First-principles data

* PtPdGeSi (Pm): PBEsol volume 15 Å³/atom
* ordered NiGe0.375Si0.625 (Pm): PET-OMat-S (machine-learned potential) minimum optical phonon frequency ω_min at the Γ point (imaginary modes negative) 88.86 cm-1
* ZnWO4 (P2/c), -0.75% uniaxial strain along [100]: PBEsol lattice constant a 4.636 Å, lattice parameter b 5.734 Å, length of lattice vector c 4.937 Å, calculated density 7.926 g/cm³, mean nearest-neighbour (NN) spacing 1.880 Å, shortest Zn nearest-neighbour distance 2.033 Å [measured: ZnWO4 (P2/c): a = 4.693, b = 5.721, c = 4.928 Å (diffraction, on the paper's own axes); unstrained ZnWO4 (P2/c): density 7.87 g/cm³]
* PdAuAgSn (R-3m), at 5 GPa: PBE lattice constant a 4.636 Å, length of lattice vector c 22.82 Å, calculated density 12.43 g/cm³, mean nearest-neighbour (NN) spacing 2.831 Å, average of the 8 shortest interatomic distances from the Sn site 2.843 Å
* ordered Cd0.25Hg0.25Zn0.5S (P3m1): PBE effective mass of electrons 0.10 m₀
* Ga5AlP6 (P31m): PBEsol (remark: doubtful) effective mass of electrons 0.29 m₀
* cubic barium titanium oxide (Pm-3m), -4.5% biaxial strain in the (110) plane: rigid-ion Morse (force field) ΔE vs. the undeformed cell 62.18 meV/atom, average in-plane stress (σxx + σyy)/2 (tensile > 0) -18.43 GPa
* iron monoaluminide (Pm-3m): revPBE electronic DOS in a window of about ±0.2 eV centered on the Fermi energy 1.052 states/eV per atom, Fermi-surface average of vF 3.279 10⁵ m/s, spin polarization P close to the Fermi level -73.14 %, largest atomic spin magnetic moment 0.706 Bohr magnetons [measured: ordered moment 0 μB (for Fe)]
* BiAsPI (P3m1): PBE+D3(BJ) E_f -0.1 eV atom⁻¹
* MnPt2CoB2 (Cm): PBEsol shortest B nearest-neighbour distance 1.923 Å, d_max from B to its first coordination shell 1.923 Å
* elemental iron (Fm-3m): PBE (remark: doubtful) incompressibility 285 GPa [measured: Fe (bcc, Im-3m): bulk modulus 160 GPa]
* NiIBr, two-dimensional (2D) nanosheet, +1% biaxial strain in its plane: PBE magnetic moment per atom 0.7 Bohr magnetons per atom